DFT results

BeCdSe2 [P-4m2], -0.5% biaxial strain in the (001) plane by r2SCAN+D3(BJ) -> calculated smallest direct gap 2.069 eV
MgYScPt2 [I-4m2], +1.5% biaxial strain in the (001) plane by revTPSS -> density of states within about 0.2 eV of the Fermi level 0.731 states/eV per atom
PtAu [P4/mmm], 1 + 1 superlattice by LDA -> density of states within about 0.4 eV of the Fermi level 0.945 states/eV per atom
tetragonal PdFeOTe [P4/nmm], uniaxial strain ε = -0.5% along [110] by r²SCAN (remark: doubtful: it relaxed to a cell whose proportions differ from the given one's by over 8%) -> magnetic moment 1.08 μB per atom
hexagonal SrS (strontium sulfide) [P6_3/mmc] by r²SCAN -> calculated band gap 3.15 eV; vs observed: SrS (Fm-3m): band gap 4.32 eV (an indirect gap, at an unstated temperature)
trigonal Mg2ZrN2 [P-3m1] by GGA-PBEsol -> formation energy -1.14 eV per atom
tetragonal WGeSi [I4mm] by HISS -> density of states within about 0.2 eV of the Fermi level 0.051 states/eV per atom, shear modulus (Hill average) 207.5 GPa, Young's modulus (Hill average) 480.2 GPa, Poisson's ratio (Hill average) 0.157, longitudinal speed of sound in a polycrystal 6.719 km/s, transverse speed of sound in a polycrystal 4.285 km/s
orthorhombic Mg2GeO4 (magnesium orthogermanate) [Imma] by r²SCAN -> volume 10.3 Å³ per atom; vs observed: Mg2GeO4 (Fd-3m): volume 10.01 Å³/atom (diffraction)
SrPtBi2 [Cmmm] by OFR2 -> formation energy -0.61 eV per atom
tetragonal LaPdAgGa2 [I-4m2] by BEEF-vdW -> volume 21.2 Å³ per atom
tetragonal In4GaSb5 [I-4] by GGA-PBEsol (remark: without LO-TO splitting) -> highest zone-center phonon 200 cm⁻¹
cubic PdCu4Sb [F-43m] by GGA-PBEsol -> Poisson's ratio (Hill average) 0.391, longitudinal speed of sound in a polycrystal 4.440 km/s, transverse speed of sound in a polycrystal 1.877 km/s, elastic Debye temperature 262.8 K
tetragonal YScSi [P4/nmm] by GGA-PBEsol -> resistivity times mean free path, ρλ (in the basal plane) 20.20 10⁻¹⁶ Ω m², resistivity times mean free path, ρλ (along c) 20.22 10⁻¹⁶ Ω m², Poisson's ratio (Hill average) 0.234, longitudinal speed of sound in a polycrystal 6.072 km/s, transverse speed of sound in a polycrystal 3.577 km/s, elastic Debye temperature 420.6 K
hexagonal ScMnPb [P6_3/mmc] by HSE (remark: doubtful; without LO-TO splitting) -> highest zone-center phonon 193 cm⁻¹
tetragonal AgGaSnS4 [I-4] by PET-OMAD-S (machine-learned potential) -> volume 23.3 Å³ per atom
Ba2Sr2AsSbI2 [P2/m] by GGA-PBEsol -> bulk modulus 25 GPa
monoclinic Mg2Cd2Se3Te [Pm] by r²SCAN (remark: without LO-TO splitting) -> highest zone-center phonon 276 cm⁻¹
cubic K6OTe2 [Fm-3m] by GGA-PBEsol -> formation energy -1.03 eV per atom
Al5Ge [Cmmm] by r²SCAN -> volume 16.2 Å³ per atom
CaAg2SiS4 [I-42m] by PET-OMAD-S (machine-learned potential) -> elastic constant C44 18.91 GPa, Poisson's ratio (Hill average) 0.411, longitudinal speed of sound in a polycrystal 4.117 km/s, transverse speed of sound in a polycrystal 1.597 km/s, elastic Debye temperature 192.1 K
MoIr [P4/mmm], on the lattice of VIr by optB88-vdW -> calculated band gap 0.00 eV; vs observed: unstrained MoIr (Pmma): band gap 0 eV (a metal, no gap)
tetragonal PtAu2Zn [P4/mmm] by MACE-MPA-0 (machine-learned potential) -> formation energy -0.21 eV per atom
cubic IrGaGe [F-43m] by r²SCAN -> volume 17.1 Å³ per atom
trigonal Hf6N2O [P-31m] by r²SCAN -> lowest optical phonon at the zone centre (negative if imaginary) 101.8 cm⁻¹